Simulation summary

Task: estimate the HISS result for Mn2Pt10AsP in I4/mmm (spins ferromagnetic).
Answer: volume 15.3 Å³ per atom

Task: estimate the DFT (PBEsol) result for Mn6C in P-31m.
Answer: lowest optical phonon at the zone centre (negative if imaginary) 189.4 cm⁻¹

Q: What does PET-MAD-S 1.6 (machine-learned potential) give for VTaSi2 in R-3m?
A: The bulk modulus is 152 GPa.

Task: estimate the RPA@r2SCAN result for MoW2S6 in P-6m2.
Answer: formation energy -0.99 eV per atom

Q: What does optPBE-vdW give for NiSi in Pmmn?
A: The volume is 11.9 Å³ per atom.
Measurements on NiSi (Pnma) find a volume of 12.15 Å³/atom (diffraction).

Task: estimate the LDA+U result for ordered EuZnGe0.5Sn0.5 in P-6m2.
Answer: volume 23.0 Å³ per atom

Q: What does HSE06 hybrid DFT give for InGaAlSb3 in Cm (-1.5% uniaxial strain along [001])?
A: The lattice constant a is 14.74 Å, the lattice constant b is 4.462 Å, the lattice constant c is 6.192 Å, the density is 5.181 g/cm³, the mean distance to the nearest neighbour is 2.683 Å and the shortest distance from Sb to its first shell of neighbours is 2.655 Å.

Q: What does MACE-MPA-0 (machine-learned potential) give for Al2PtTi6 in P-62m (remark: without LO-TO splitting)?
A: The highest zone-center phonon frequency is 303 cm⁻¹.

Q: What does r2SCAN meta-GGA give for NpNa5O6 in C2/m (+0.75% biaxial strain in the (100) plane)?
A: The volume is 13.0 Å³ per atom.
In experiments on unstrained NpNa5O6 (C2/m), the volume is 13.07 Å³/atom (298 K, diffraction).

Task: estimate the SCAN+rVV10 result for Cu3TiHf in P4mm.
Answer: density of states within about 0.2 eV of the Fermi level 0.350 states/eV per atom, spin polarisation near the Fermi level -5.06 % and largest spin moment on one atom 0.298 μB

Q: What does r2SCAN+rVV10 give for Co3Ag4Cu5 in P3m1?
A: The density of states within about 0.4 eV of the Fermi level is 0.478 states/eV per atom, the spin polarisation near the Fermi level is -42.58 % and the largest spin moment on one atom is 2.045 μB.

Task: estimate the TM result for Ga2Sc2Y3N7 in I4/mmm (remark: doubtful: it includes the strain energy of another functional's geometry).
Answer: formation energy -1.27 eV per atom